Calculated properties

Formula; Space group; Case; observed; Theory; Remark; Result
Ta2Zr3VN6; P-6m2; -; -; PBEsol; without LO-TO splitting; top optical phonon 665 cm-1
tin(IV) chloride; C2/c, monoclinic; at 3 GPa; -; HLE16; -; computed smallest direct gap 3.541 eV
GaAl2PAs2; P3m1; -1.2% biaxial strain in the (0001) plane; -; PBEsol; -; "energy relative to the unstrained cell 3.588 meV/atom; mean in-plane stress, positive in tension -2.120 GPa"
FeRh₂In; P4/mmm, tetragonal; -; -; AM05; -; "density of states within about 0.2 eV of the Fermi level 1.001 states/eV per atom; mean Fermi velocity 2.056 10⁵ m/s; spin polarisation near the Fermi level -70.59 %; largest spin moment on one atom 3.186 μB"
GaAl2Sb3; I-4m2; at 1 GPa; -; HSE06; -; computed band gap 1.4 eV
ordered AlSi₀.₅Ge₀.₅Te₃; Cm, monoclinic; -; -; r2SCAN; -; mean electron mass 0.44 m_e
NbGe; P6₃/mmc, hexagonal; -; -; r2SCAN; -; "density of states within about 0.2 eV of the Fermi level 0.884 states/eV per atom; mean Fermi velocity 4.614 10⁵ m/s; Drude plasma energy (mean over directions) 5.832 eV; Drude plasma energy (in the basal plane) 5.277 eV; Drude plasma energy (along c) 6.806 eV; resistivity times mean free path, ρλ (mean over directions) 7.778 10⁻¹⁶ Ω m²"
La₅Ag; P4/mmm, tetragonal; +3% biaxial strain in the (110) plane, other dimensions held; -; HSE12s; without LO-TO splitting; top optical phonon 88 cm-1
Ba4SiGeO8; Pmn21; at 4 GPa; -; PET-OMat-S (machine-learned potential); without LO-TO splitting; top optical phonon 893 cm-1
MoVSe₂Te₂; P3m1, trigonal; -; -; r2SCAN+rVV10; -; volume 23 Å³/atom
CuAgGeS₂Te; Cm, monoclinic; -; -; mBJ; -; mean electron mass 0.20 m_e
Au2GeSSe2; Cmc21; -; -; PET-OMat-S (machine-learned potential); "doubtful: it relaxed to a cell whose proportions differ from the given one's by over 8%; without LO-TO splitting"; top optical phonon 360 cm-1
ordered In₀.₆Ga₀.₄P₀.₂As₀.₈; Imm2, orthorhombic; -; -; r2SCAN; without LO-TO splitting; top optical phonon 327 cm-1
MgGe2Zn4O7; R3m; -; -; r2SCAN; -; hole mass (harmonic mean over directions) 3.529 m_e
Ta3NbW4; P4/mmm; -; -; PET-OMAD-S (machine-learned potential); without LO-TO splitting; top optical phonon 225 cm-1
Ag₃NbSe₄; P4̄3m, cubic; -; -; r2SCAN; -; "density 5.094 g/cm³; mean distance to the nearest neighbour 2.533 Å; lattice constant a 6.203 Å; mean distance from the Nb site to its 4 nearest neighbours 2.478 Å"
Hf2ZrCN2; P3m1; -; -; HSE06; -; "elastic constant C33 478.2 GPa; elastic constant C44 200.2 GPa; Poisson's ratio (Hill average) 0.215; longitudinal speed of sound in a polycrystal 6.739 km/s; transverse speed of sound in a polycrystal 4.061 km/s; elastic Debye temperature 583.7 K"
NaLuRuH₆; F4̄3m, cubic; +6.75% shear strain between [110] and [001]; -; PBEsol+SOC; -; computed smallest direct gap 2.506 eV
TiNb₂AlC₂; P3m1, trigonal; -; -; r2SCAN; -; "lattice constant a 3.111 Å; lattice constant c 18.86 Å; density 5.981 g/cm³; mean distance to the nearest neighbour 2.275 Å"
MgGa₂O₃Se; P1, triclinic; -; -; PBEsol; -; elastic Debye temperature 356.7 K
In2TeS4; C2/m; -2.25% biaxial strain in the (001) plane, other dimensions held; -; HSE06+D3; -; "mean distance to the nearest neighbour 2.462 Å; shortest distance from S to its first shell of neighbours 2.392 Å; longest distance from S to its first shell of neighbours 2.560 Å"
InGa₂Al₃As₆; P3m1, trigonal; -; -; PBEsol; -; lowest optical phonon at the zone centre (negative if imaginary) 32.66 cm⁻¹
Cd4ZnTe5; I-4m2; -; -; PBEsol; -; "hole mass (harmonic mean over directions) 0.148 m_e; shear modulus (Hill average) 15.50 GPa; Young's modulus (Hill average) 41.50 GPa; elastic constant C11 67.54 GPa; elastic constant C12 24.37 GPa"
tetragonal tungsten(VI) oxide; P4/ncc, tetragonal; -1.5% uniaxial strain along [110]; unstrained WO3 (P21/c): band gap 2.8 eV (approximate); DSH; -; computed band gap 3.1 eV
MnIr2; Cmmm; +2.4% uniaxial strain along [010]; -; r2SCAN; without LO-TO splitting; top optical phonon 244 cm-1
VPtAl₂; P4/mmm, tetragonal; -; -; PET-MAD-S 1.6 (machine-learned potential); -; bulk modulus 174 GPa
ordered Ge₀.₄Si₀.₆; P6₃/mmc, hexagonal; -; -; PBEsol; -; computed band gap 0.0 eV
Sr₂SnI₆; C2/m, monoclinic; -; -; r2SCAN+D3(BJ); -; mean electron mass 0.69 m_e
NbRu2Al; Fm-3m; +1% biaxial strain in the (001) plane; unstrained NbRu2Al (Fm-3m): volume 14.43 Å³/atom (diffraction); r2SCAN+D3(BJ); -; volume 15 Å³/atom
CuSnBi; F4̄3m, cubic; -; -; PET-OMat-S (machine-learned potential); -; energy of formation 0.1 eV/atom
LiAgGa₂Se₄; I4̄, tetragonal; -; -; r2SCAN; -; static permittivity 9
Sb₂Se₂Te; R3̄m, rhombohedral; at 1.5 GPa; -; r2SCAN+D3(BJ); without LO-TO splitting; top optical phonon 202 cm-1